Calculations on HfPtGa in P-62c (pH: 7) with a Pourbaix diagram (r2SCAN, with tabulated energies of ions and oxides) yield a Gibbs free energy relative to the stable Pourbaix phases at 1.23 V and pH 7 of 4.75 eV per atom, a proportion of atoms other than O and H forming aqueous or gaseous species at 1.23 V and pH 7 of 0.00 % and a Pilling–Bedworth ratio for the O-containing solids formed at pH 7 and 1.23 V of 1.8.